DFT-PBEsol run on Cu₂SbTe in Amm2 finished: lowest zone-center optical phonon frequency (negative if imaginary) = 86.39 cm⁻¹, electron-phonon interaction constant lambda = 0.483, electron mean free path at room temperature = 7.112 nm
DFT-HSE06 run on InFeB2O6 in R-3, +1% uniaxial strain along [11-20] (remark: not the ground state) finished: strain averaged over the two transverse directions = -0.330 %
RS-DDH run on B₂NP in P4̄m2, +1.5% (110) biaxial strain finished: calculated bandgap energy = 1.94 eV
DFT-PBEsol run on TaIr₂Cu in I4/mmm, +1.6% (001) biaxial strain (remark: without LO-TO splitting) finished: highest phonon wavenumber at q = 0 (without LO–TO splitting) = 204 cm⁻¹
HISS run on half-Heusler TaIrGe, -2% (110) biaxial strain finished: calculated bandgap energy = 1.76 eV [experiment: unstrained TaIrGe (cubic half-Heusler (LiAlSi-type), F-43m): band gap = 1.64 eV (ceramic, 300 K, UV-vis diffuse reflectance)]
BEEF-vdW run on MnRh₂ in C2/m, in the MnPd₂ lattice finished: density of states within about 0.2 eV of the Fermi energy = 1.316 states/eV per atom, spin polarisation in the vicinity of the Fermi level = 37.94 %, largest atomic spin magnetic moment = 3.643 μB
r2SCAN+D3(BJ) run on Cd₂SeTe in P3m1 (remark: doubtful) finished: one-third of the trace of the high-frequency dielectric tensor = 6.999, mean long-wavelength refractive index = 2.646
DFT-PBEsol run on Ta₈AlGaGe₂ in P422, +2.4% (001) biaxial strain finished: volume = 17.1 Å^3/atom
DD-RSH-CAM run on YLuNbAsO₈ in I4̄m2 finished: calculated direct gap Eg,dir = 7.620 eV
DFT-r2SCAN run on Sr₂MnO₃ in Immm finished: E_f = -2.67 eV per atom
DFT-PBEsol run on RbCu₃SSe in P3m1 finished: conduction-band effective mass = 0.43 mₑ
TPSS run on Rb₃AuI₂ in Immm (remark: doubtful: it includes the strain energy of another functional's geometry) finished: E_f = -1.11 eV per atom
DFT-r2SCAN run on Sr₂BN₂Cl in R3̄m, in the Sr₂BN₂Br lattice finished: mean nearest-neighbour distance = 2.061 Å, average distance from the Cl site to its 6 nearest neighbors = 3.254 Å
PBEsol+D3(BJ) run on AlSiCN in P3m1, +1.5% (112̄0) biaxial strain finished: calculated bandgap energy = 3.08 eV
SCAN+rVV10 run on MgCuGa in I4mm finished: volume = 15.2 Å^3/atom
DFT-HSE06 run on HfSi₂Ge₃N₈ in C2/m (remark: doubtful: it includes the strain energy of another functional's geometry) finished: enthalpy of mixing ΔH_mix from the R3̄m end members Si₃Ge₃N₈ and Hf₃Ge₃N₈ = 112.4 meV/atom
PBEsol+D3 run on NaCaHgSb in F4̄3m finished: conduction-band effective mass = 0.16 mₑ
r2SCAN+SOC run on W₇Ag in C2/m finished: volume = 16.0 Å^3/atom
DFT-HSE06 run on AgCuF₆ in P312 finished: total magnetic moment per atom = 0.00 μ_B/atom
DFT-r2SCAN run on Ru₂Al₃ in P3̄m1 finished: volume = 15.3 Å^3/atom
DFT-PBEsol run on TaP₂ in P1̄ finished: volume = 15.6 Å^3/atom
DFT-r2SCAN run on Ga₂Al₂N₃P in Cmm2 finished: conduction-band effective mass = 0.25 mₑ
r2SCAN+D4 run on RbAgCdTe₂ in I4̄m2 finished: E_f = -0.67 eV per atom
DFT-PBEsol run on PtPdNi₄ in F4̄3m finished: density of states within about 0.4 eV of the Fermi energy = 1.692 states/eV per atom, spin polarisation in the vicinity of the Fermi level = -53.28 %, largest atomic spin magnetic moment = 0.693 μB
DFT (LDA) run on TaWN₂ in P31m (remark: doubtful) finished: density of states within about 0.4 eV of the Fermi energy = 0.512 states/eV per atom
DFT (LDA) run on TiTe₂ in P6₃/mmc finished: density of states within about 0.2 eV of the Fermi energy = 0.836 states/eV per atom
HSE06+D3(BJ) run on HfSnS₃Se in Pm finished: volume = 22.5 Å^3/atom
DFT-r2SCAN run on GaAl₄N₅ in I4̄ finished: one-third of the trace of the high-frequency dielectric tensor = 4.466, mean long-wavelength refractive index = 2.113, birefringence n∥ − n⊥ relative to the optic axis = -0.001
MACE-MPA-0 (machine-learned potential) run on Cu₆InSn in P6̄m2 finished: volume = 14.4 Å^3/atom
rSCAN run on BaSrAuAs in F4̄3m finished: volume = 30.0 Å^3/atom
SevenNet-0 (machine-learned potential) run on D019 MoCo3 in P63/mmc finished: volume = 11.6 Å^3/atom [experiment: volume = 11.69 Å³/atom (diffraction)]
TASK run on BaMgTe₂ in Pnma finished: harmonic average of the effective mass of holes over crystal directions = 0.600 mₑ